- PdTiSi2 (space group No. 26): GGA-PBEsol unit cell dimension a 3.728 Å, unit-cell parameter b 4.758 Å, length of lattice vector c 6.525 Å, mass density 6.039 g/cc, mean distance to the closest neighbouring atom 2.442 Å, minimum atomic pair distance r_min 2.435 Å
- corundum-type Lu2S3, (0001) slab, 12.0 Å film: GGA-PBE (remark: doubtful: it includes the strain energy of another functional's geometry) surface energy γ 0.25 J m-2
- Ga2In2S3Se (space group No. 6): GGA-PBEsol ΔHf -0.53 eV/atom
- In3Ga2P3As2 (space group R3m): PET-OMat-S (machine-learned potential) (remark: without LO-TO splitting) top zone-centre optical mode 347 cm^-1
- ordered Mg0.6Zn0.4O (space group No. 12), (100) slab, 4.3 Å film: LDA calculated Eg (direct) 0.206 eV
- TlAuI4 (space group No. 14), freestanding sheet, 1 layer: TPSS (remark: doubtful: it includes the strain energy of another functional's geometry) ΔHf -0.31 eV/atom
- Al4Ba (space group No. 139), (100) slab, 9.1 Å film: PET-OMat-S (machine-learned potential) surface energy γ 0.69 J m-2
- ZrSiO4 (space group I41/amd), (110) surface, 9.4 Å film: HSE06@PBE ionization potential 9.06 eV
- chalcopyrite GaCuS2: MACE-MPA-0 (machine-learned potential) mean atomic volume 19.2 Å³/atom [observed: volume 18.72 Å³/atom (diffraction)]
- ScInAl2S6 (space group R3): r²SCAN unit cell dimension a 6.298 Å, length of lattice vector c 16.95 Å
- Cu2GaAlO4 (space group P-3m1), neutral Cu vacancy, 32-atom cell: GGA-PBEsol average outward displacement of the defect's nearest neighbors 0.044 Å, largest displacement of a host atom 0.048 Å
- BN (space group P3m1), under +1% of biaxial strain in the (0001) plane: HSE06 calculated largest energy gap near the Fermi level 5.596 eV, calculated energy separation between the highest filled and lowest empty states 5.596 eV [observed: unstrained BN (hexagonal, P63/mmc): band gap 6.4 eV (approximate)]
- CoNaK2F6 (space group No. 216): MS2 largest local spin magnetic moment μ_spin 3.204 Bohr magnetons
- BiMgK (space group No. 129), (100) slab, 9.7 Å film: GGA-PBE (remark: doubtful: it includes the strain energy of another functional's geometry) surface energy γ 0.37 J m-2
- Cu2LiP2 (space group No. 139), (100) slab, 3.9 Å film: GGA-PBE surface energy γ 0.65 J m-2
- ordered Sc0.5Al0.5N (space group No. 166), (10-10) slab, 5.3 Å film: MS2 electron affinity 4.01 eV
- NiRu (space group No. 166): GGA-PBE mean atomic volume 12.5 Å³/atom
- ordered Hf0.5Zr0.5In (space group No. 11), (010) slab, 6.1 Å film: GGA-PBEsol mean distance to the closest neighbouring atom 2.904 Å, z_max − z_min of the slab's atomic positions 5.323 Å, minimum atomic pair distance r_min 2.856 Å
- InGa2PSb2 (space group I-4m2): GGA-PBEsol calculated band gap Eg 0.00 eV
- ZnHgCdTe3 (space group No. 44): PET-MAD-S 1.6 (machine-learned potential) lowest zone-center optical phonon frequency (negative if imaginary) 26.99 cm^-1
- PbSn2O3 (space group P21/m): LDA (remark: doubtful: it includes the strain energy of another functional's geometry) ΔHf -1.46 eV/atom
- ScIn3C3 (space group P-6m2), (11-20) surface, 3.8 Å film: PET-OMat-S (machine-learned potential) surface energy γ 0.37 J m-2
- NiCo3SiGe (space group No. 6): MACE-MPA-0 (machine-learned potential) G_VRH 82.95 GPa, E_VRH 219.5 GPa, ω_max(Γ) of the simulation cell 355.8 cm^-1, mixing energy relative to Co3NiGe2 and Co3NiSi2 in the Pm structure 3.917 meV per atom, ν_VRH 0.323, polycrystalline longitudinal sound velocity 6.168 km s⁻¹
- Sb2Te3 (space group R-3m), sheet, 3 layers: revPBE+D3 energy of cleavage 0.45 J m-2